DFT results

crystal, symmetry, system, experimental value, theory, remark, total magnetic moment per atom [μB per atom]
NiAgSe₃, -, "(010)-cut slab, film thickness ~12 Å, plane indexed on the ordered lattice, S replacing the outermost Se atoms", -, PBEsol, -, 0.0
MoFe₂Pt₃, "P4/mmm, No. 123", "(110) facet, slab thickness = 3.8 Å", -, PBEsol, -, 1.2
SmCuSb₂, "P4/nmm, No. 129", -, -, HSE06, -, 1.4
CeSI, Pbca, -, -, PBEsol+SOC, -, 0.3
CsPrS₂, "R3̄m, No. 166", -, -, r2SCAN, doubtful: the cell isn't fully relaxed, 0.5
Eu₂O₂S, "P3̄m1, No. 164", "(112̄0) facet, slab thickness = 5.8 Å", -, PBEsol, -, 2.4
M-fergusonite SmNbO₄, -, -, -, HSEsol, -, 0.8
VSn₃S₃Se₅, "Pm, No. 6", "two-dimensional (2D) nanosheet, 1-layer", -, optPBE-vdW, -, 0.1
Co₂P₂O₇, "P2₁/c, No. 14", "(010) facet, slab thickness = 14.5 Å", -, HSE06, not the ground state, 0.5
CoAl5, P-3m1, -, -, PBEsol+SOC, -, 0.1
FeNi₆Al, "P4/mmm, No. 123", -, -, r2SCAN, -, 0.8
Ti₃Cu₄Al₂, "P3̄m1, No. 164", "(112̄0) facet, slab thickness = 8.5 Å", -, PBEsol, -, 0.2
PdCuBr6, C2/m, -, -, r2SCAN+D3(BJ), -, 0.1
MnPt₃O₈, "R3̄m, No. 166", "two-dimensional (2D) nanosheet, 1-layer", -, rVV10, not the ground state, 0.2
FeB, Pnma, -, "net moment 0.55 μB/atom (from magnetic isotherms, on a polycrystal)", r2SCAN, -, 0.9
Li₃SbNi₂O₆, "C2/m, No. 12", "(010) facet, slab thickness = 4.5 Å", -, r2SCAN+SOC, -, 0.3
Ni₂AuCu, "I4̄m2, No. 119", -, -, r2SCAN, -, 0.3
VSnSSe₃, "Pm, No. 6", "two-dimensional (2D) nanosheet, 2 ML", -, BEEF-vdW, -, 0.1
Fe₂Co₃Ge, "P3̄m1, No. 164", -, -, PBEsol+SOC, -, 1.6
Gd₂Te₃, "Pnma, No. 62", "(100) facet, slab thickness = 17.9 Å", -, HISS, -, 2.8
La₃Mn₂N₅, "Immm, No. 71", "(010) facet, slab thickness = 3.7 Å", -, PBEsol, not the ground state, 0.5
WCoGe, "P6̄2m, No. 189", "(101̄0) facet, slab thickness = 15.6 Å", -, r2SCAN, -, 0.5
ZrCoCu₂, "I4/mmm, No. 139", "(100) facet, slab thickness = 5.4 Å", -, LDA, -, 0.1
beta-DyH₂, -, "(110) facet, slab thickness = 3.7 Å", -, PBEsol, -, 1.7
Ru₄Rh₃Ni, "P6̄m2, No. 187", "(112̄0) facet, slab thickness = 6.7 Å", -, r2SCAN+rVV10, -, 0.4
CrPS₃Te, "C2/m, No. 12", "two-dimensional (2D) nanosheet, 1-layer", -, LDA, -, 0.5
UCuBi₂, "P4/nmm, No. 129", "(100) facet, slab thickness = 9.0 Å", -, HISS, not the ground state, 0.7
IrPt₄Ni₅, "P4/mmm, No. 123", "(101) facet, slab thickness = 10.6 Å", -, PBEsol, -, 0.3
HfPdCu, -, "(110) film, about 7 Å thick, with Mn for the outermost Cu", -, HSE06, -, 0.9
MnSb₂O₆, "P3̄1m, No. 162", -, "saturation moment per atom 0.5444 μB (powder, in a saturating field, 2.4 K, pulsed-field magnetisation up to 25 T)", HSE12s, -, 0.6
GdTe₂, "P4/nmm, No. 129", "(100) facet, slab thickness = 8.8 Å", -, PBEsol, -, 2.3
V₂HfMoO₈, "Cmm2, No. 35", "(010) facet, slab thickness = 10.0 Å", -, LDA, -, 0.2